First-principles data

| compound | space group | system | method | remark | result | lab value |
|---|---|---|---|---|---|---|
| BiPt<sub>2</sub>Y<sub>3</sub>Pr<sub>2</sub> | #121 | - | r2SCAN meta-GGA | - | ρ<sub>calc</sub> 8.62 g cm⁻³; formation energy with respect to competing phases 51 meV per atom; electronic DOS g(E<sub>F</sub>) 0.92 per eV per atom | - |
| Ca<sub>2</sub>SrONF | #62 | - | HSE06 hybrid DFT | - | magnetization M 0.00 Bohr magnetons per atom | - |
| AlGaLa<sub>2</sub>O<sub>6</sub> | #148 | - | PBE0 | - | formation energy from the elements -3.15 eV per atom | - |
| Rh<sub>2</sub>Ni<sub>5</sub>Fe | #139 | neutral Fe monovacancy (V<sub>Fe</sub>) | r2SCAN meta-GGA | - | M<sub>tot</sub>(with vacancy) − M<sub>tot</sub>(pristine) -2.95 μB | - |
| scheelite lutetium vanadate | - | - | HSE06 hybrid DFT | - | computed smallest direct band-gap energy E<sub>g</sub>,dir 4.33 eV; ρ<sub>calc</sub> 7.05 g cm⁻³; formation energy with respect to competing phases 44 meV per atom | LuVO4 (I41/amd): band gap 3.79 eV (normal-incidence reflectance maximum); LuVO4 (zircon type, I41/amd): density 6.23 g/cm³ |
| copper(I) perrhenate(0 0 1) | #14 | - | r2SCAN+U+rVV10 | - | VBM depth below vacuum 5.81 eV | - |
| Zr<sub>2</sub>SiAsSe<sub>2</sub> | #11 | - | r2SCAN meta-GGA | - | computed E<sub>g</sub> 0.00 eV | - |
| Zr<sub>8</sub>C<sub>5</sub> | #166 | He interstitial (He<sub>i</sub>) | r2SCAN meta-GGA | - | interstitial helium binding energy -2.14 eV; V(host + one He atom) − V(host) 3.9 Å^3; Δμ<sub>tot</sub> of the cell upon incorporation of a single He atom 0.00 μB | - |
| CsMg4Sb3 | P4/mmm | - | HSE06 hybrid DFT | - | computed E<sub>g</sub> 1.44 eV | - |
| ZnSc2Ga2O7 | P-6m2 | - | r2SCAN meta-GGA | - | computed smallest direct band-gap energy E<sub>g</sub>,dir 2.80 eV | - |
| rocksalt zirconium(III) nitride(1 0 0) | - | - | r2SCAN meta-GGA | - | surface energy 1.59 J/m^2 | - |
| TcSn<sub>2</sub>La<sub>12</sub>SrO<sub>24</sub> | #1 | - | r2SCAN meta-GGA | the magnetic order is undecided | magnetization M 0.07 Bohr magnetons per atom | - |
| KBa5(BO3)3Te | I4/mcm | - | HSE06 hybrid DFT | - | formation energy from the elements -2.70 eV per atom | - |
| InCdHgLiS<sub>4</sub> | #2 | - | HSE06+D3 | - | computed smallest direct band-gap energy E<sub>g</sub>,dir 2.44 eV; ρ<sub>calc</sub> 5.19 g cm⁻³ | - |
| potassium bismuthate | #201 | - | HSE06 hybrid DFT | - | formation energy from the elements -1.09 eV per atom | - |
| BiSbO<sub>2</sub>S | #11 | - | r2SCAN+D4 | - | volume 20.0 A^3/atom | - |
| orthorhombic perovskite lanthanum yttriate(1 0 0) | - | - | r2SCAN meta-GGA | - | surface energy 1.11 J/m^2 | - |
| HfTaN2 | P4/mmm | - | r2SCAN meta-GGA | - | volume 11.1 A^3/atom | - |
| AlGa<sub>3</sub>In<sub>2</sub>As<sub>6</sub>(0 1 0) | #1 | - | r2SCAN+rVV10 | - | surface energy 0.71 J/m^2 | - |
| IrInSc<sub>6</sub>Bi<sub>8</sub>Sr<sub>16</sub>O<sub>48</sub> | #2 | - | r2SCANh | - | computed E<sub>g</sub> 1.37 eV | - |
| Ga<sub>2</sub>InTe<sub>3</sub> | #12 | - | r2SCAN+rVV10 | - | ρ<sub>calc</sub> 5.03 g cm⁻³; formation energy with respect to competing phases 34 meV per atom; crystal binding energy relative to isolated atoms 3.08 eV per atom | - |
| In<sub>2</sub>MgN<sub>2</sub> | #166 | - | r2SCAN meta-GGA | - | elastic shear modulus 64 GPa; elastic modulus 161 GPa | - |
| Zn<sub>5</sub>SCl<sub>4</sub> | #88 | - | r2SCAN meta-GGA | - | ρ<sub>calc</sub> 2.54 g cm⁻³; formation energy with respect to competing phases 200 meV per atom; crystal binding energy relative to isolated atoms 2.37 eV per atom | - |
| ErCsO<sub>2</sub> | #194 | - | r2SCAN meta-GGA | - | bulk modulus B<sub>0</sub> 91 GPa | - |